Computed values

Crystal	Space group	Case	experimental value	Functional	Remark	Result
Gd3Au4Zn7	Immm	-	-	PBE+U	-	largest local spin magnetic moment μ_spin 6.940 μB
scheelite LaNbO4	-	+0.75% biaxial strain in the (001) plane	-	PBE	doubtful	electron effective mass m* 3.38 m₀
Co3Ag3Sn2	R3m	spins alternating (10-10) planes	-	WC	doubtful: it includes the strain energy of another functional's geometry	energy difference ΔE relative to the calculation started from ferromagnetic (FM) order -20.69 meV per Co atom
PdAl	R-3m	on the lattice of AuAl	-	SCAN	-	density of states N(E) averaged over approximately E_F ± 0.2 eV 0.353 states/eV per atom; Fermi velocity averaged over the Fermi surface 8.590 10⁵ m/s
GdGa3O6	Cm	+3.6% biaxial strain in the (001) plane	-	MACE-MPA-0+D3(BJ) (machine-learned potential)	-	E_strain 22.57 meV atom⁻¹; avg. in-plane stress (+ = tension) 7.910 GPa
Ba2CdOsO6	Fm-3m	-	a = 8.319 Å (powder, 295 K, X-ray diffraction)	PBE	-	density ρ 7.483 g/cm3; average nearest-neighbour interatomic distance 2.180 angstrom; lattice constant a 8.423 angstrom; Cd-site bond length averaged over the 6 nearest neighbours 2.275 angstrom
MoSnS2Te2	Imm2	-	-	SevenNet-l3i5 (machine-learned potential)	-	lowest zone-center optical phonon frequency (negative if imaginary) 29.03 cm⁻¹
BiSbSe3	-	two-dimensional crystal	-	r2SCAN	doubtful	EA 4.94 eV
ScPb2SbO6	P4/mmm	at 8 GPa	-	LDA	-	calculated direct gap E_g,dir 2.143 eV
Pb6ZnSe7	R-3m	-	-	r2SCAN	-	hole effective mass (harmonic mean over directions) 0.123 m₀
Sc6YN7	R-3m	-	-	optB86b-vdW	doubtful: it includes the strain energy of another functional's geometry	ΔH_f -2.11 eV per atom
CdZn4S3Se2	R3m	-	-	HSE06	-	calculated energy gap 2.38 eV
Sr3CrGaO6	R-3c	-	-	r2SCAN	-	net magnetic moment μ 0.00 μ_B/atom
cubic SrTiO3	-	+0.8% biaxial strain in the (001) plane	unstrained SrTiO3 (cubic perovskite, Pm-3m): smallest direct gap = 3.75 eV	GW (G0W0 from PBE)	-	calculated direct gap E_g,dir 3.520 eV
LiZnAuSn	F-43m	at 3 GPa	-	PBEsol	-	atomic volume 16.6 Å³ per atom
GaB3N2P2	Imm2	-	-	GFN1-xTB (tight binding)	without LO-TO splitting	top zone-centre optical mode 1209 cm⁻¹
ferrite (Fe)	-	-1% biaxial strain in the (001) plane	unstrained Fe (Im-3m): volume = 11.73 Å³/atom (diffraction)	PET-OMat-S (machine-learned potential)	-	atomic volume 11.3 Å³ per atom
Pd4Se3S5	R3	-	-	PW91	-	density of states N(E) averaged over approximately E_F ± 0.4 eV 0.579 states/eV per atom
Fe9PtSn2	Cmmm	+3.6% uniaxial strain along [100]	-	PBEsol	-	maximum distance from Pt to its first-shell neighbors 2.724 angstrom; mean strain normal to the load axis -1.169 %
BC2N	P2221	-1% uniaxial strain along [001]	-	PBEsol	-	atomic volume 5.8 Å³ per atom
Mg2GeSiO6	Cc	+3.6% uniaxial strain along [010], other dimensions held	-	PBE	-	E_strain 5.069 meV atom⁻¹; uniaxial stress (tension positive) 3.984 GPa
PtAu	P-6m2	+0.5% uniaxial strain along [0001]	-	PBEsol	-	density of states N(E) averaged over approximately E_F ± 0.2 eV 0.511 states/eV per atom; Fermi velocity averaged over the Fermi surface 7.239 10⁵ m/s; E_strain 0.343 meV atom⁻¹; uniaxial stress (tension positive) 1.066 GPa
Pb2HfZrO6	Fm-3m	-	-	PBEsol	-	ΔH_f -2.58 eV per atom
HfCo2	Fd-3m	at 9 GPa	HfCo2 (Fd-3m) at ambient pressure: volume = 13.68 Å³/atom (diffraction)	LDA	-	atomic volume 12.1 Å³ per atom
In2GaN3	Cm	-1.5% biaxial strain in the (010) plane, other dimensions held	-	PBEsol	-	average nearest-neighbour interatomic distance 2.011 angstrom; shortest bond length from In to its first coordination sphere 2.097 angstrom; maximum distance from In to its first-shell neighbors 2.166 angstrom
RuNi	P4/mmm	-	-	PBEsol	-	lowest zone-center optical phonon frequency (negative if imaginary) 184.6 cm⁻¹
cadmoselite (CdSe)	-	-	volume = 28.05 Å³/atom (diffraction)	Stillinger-Weber (force field)	-	atomic volume 27.7 Å³ per atom
cubic Laves phase CaPd2	-	-	-	PBEsol	-	bulk modulus B_0 109 GPa
InGa5SbAs5	P3m1	+2% biaxial strain in the (0001) plane, other dimensions held	-	PET-MAD-S 1.6+D3(BJ) (machine-learned potential)	-	E_strain 8.693 meV atom⁻¹; avg. in-plane stress (+ = tension) 2.745 GPa
Sn2Ge3Si3	Cm	-	-	PET-MAD-S 1.6 (machine-learned potential)	without LO-TO splitting	top zone-centre optical mode 454 cm⁻¹
SnGe3S4	C2/m	-	-	AM05	-	atomic volume 20.3 Å³ per atom
cubic InAs	F-43m	+1.2% biaxial strain in the (111) plane	-	GFN1-xTB (tight binding)	-	E_strain 1.887 meV atom⁻¹; avg. in-plane stress (+ = tension) 0.911 GPa